Computed values

| formula | space group | case | method | remark | result | measured |
|---|---|---|---|---|---|---|
| Cu6Zn | R-3, #148 | Cd(Zn) defect, 1 in 4 | r²SCAN | - | energy of substitution 0.73 eV | - |
| Mg5Hf3 | P4/mmm | (110) surface, 4.4 Å film | HSE | - | calculated band gap 0.00 eV | - |
| Sr3Cu2O5 (010) surface | Immm, #71 | 7.8 Å film | vdW-DF-cx | - | conduction band minimum below the vacuum level 3.48 eV | - |
| MnNi2Zn | I4/mmm | (100) surface, 7.5 Å film | HSE12s | - | calculated band gap 0.00 eV | - |
| ordered Hf0.5Ti0.5O2 | P2/c, #13 | - | SevenNet-0 (machine-learned potential) | doubtful: the cells may differ in a second way, such as a distortion that only some of them made, so their differences needn't come from the stated change | formation energy from the elements -3.32 eV atom⁻¹ | HfTiO4 (orthorhombic alpha-PbO2 type, disordered, Pbcn): formation enthalpy = -2034 kJ/mol, or -3.513 eV/atom (powder, 298 K, oxide-melt solution calorimetry with tabulated oxide enthalpies) |
| Y6NiIn2 | P-62m, #189 | neutral Vac(Y) defect (14-fold site), 27-atom cell | GGA-PBEsol | - | DOS near EF (about ±0.4 eV) 1.213 states/eV per atom | - |
| Cd3Zn2Se2Te3 | Imm2 | - | GGA-PBEsol | - | lowest zone-centre optic mode frequency (negative when imaginary) 27.37 1/cm | - |
| Pd4Cu3Sn2 (100) surface | C2/m, #12 | 8.0 Å film | GGA-PBEsol | doubtful | DOS near EF (about ±0.2 eV) 0.361 states/eV per atom | - |
| YSc3Zn8 | P3m1, #156 | neutral Y(Zn) defect (site 4 of 4), 36-atom cell | HSE | - | DOS near EF (about ±0.4 eV) 0.554 states/eV per atom | - |
| TiCo6P4 | P-6m2, #187 | C(P) defect (6-fold site), 1 in 12 | r²SCAN | - | energy of substitution 2.51 eV | - |
| Nb5Ru3 (110) surface | P4/mmm, #123 | 11.2 Å film | WC | - | DOS near EF (about ±0.2 eV) 1.021 states/eV per atom | - |
| SrLaAgIn | - | (110) slab, about 8 Å thick, with Zn for the outermost In | GGA-PBEsol | - | DOS near EF (about ±0.2 eV) 0.906 states/eV per atom | - |
| PtAl4Ga | P4/mmm | - | r2SCAN-L | - | DOS near EF (about ±0.4 eV) 0.264 states/eV per atom | - |
| MnAuCuAl (110) surface | F-43m, #216 | 4.3 Å film | r²SCAN | - | electron work function 4.51 eV | - |
| TiMn2S6 | P-3m1, #164 | neutral Vac(S) defect (site 2 of 3), 36-atom cell | r2SCAN+rVV10 | - | M_tot per cell 25.96 Bohr magnetons; largest atomic spin magnetic moment 3.547 Bohr magnetons | - |
| SrMgAl3Si | P3m1, #156 | - | HSE | - | DOS near EF (about ±0.4 eV) 0.286 states/eV per atom | - |
| Ru4IrNiAl4 | P4mm, #99 | neutral Vac(Ru) defect (site 1 of 4), 40-atom cell | HSE | - | DOS near EF (about ±0.4 eV) 0.493 states/eV per atom | - |
| Ag2CdSiS3Se | Cm, #8 | I(Se) defect, 1 in 4 | TASK | - | calculated widest gap in the density of states around EF 1.799 eV; calculated ε(lowest unoccupied) − ε(highest occupied) 0.000 eV | - |
| ScTaRuIr | F-43m, #216 | - | GGA-PBEsol | - | DOS near EF (about ±0.4 eV) 0.819 states/eV per atom | - |
| SrCaBi2O6 | R3 | - | MACE-MPA-0 (machine-learned potential) | doubtful: this method may have relaxed the cell to another structure than the given one | Voigt–Reuss–Hill shear modulus 42.23 GPa; aggregate Young's modulus Y (VRH) 111.1 GPa; highest Γ-point phonon frequency of the simulation cell 438.6 1/cm | - |
| ordered Si0.5Ge0.5O2 | I-4, #82 | - | HSE | - | optical transition energy (median) 14.25 eV; energy of mixing ΔE_mix (reference states: SiO2 and GeO2, both in space group I-42d) 9.938 meV atom⁻¹ | - |
| Ag2Al | P-62m, #189 | neutral Ag(Al) defect (site 2 of 2), 27-atom cell | HISS | doubtful | DOS near EF (about ±0.4 eV) 0.159 states/eV per atom | - |
| PdAuIn4 (101) surface | P4/mmm, #123 | 14.9 Å film | r²SCAN | - | electron work function 4.12 eV | - |
| In3Al2N4As (11-20) surface | R3m, #160 | 5.3 Å film | GGA-PBEsol | - | surface energy 1.13 J m⁻² | - |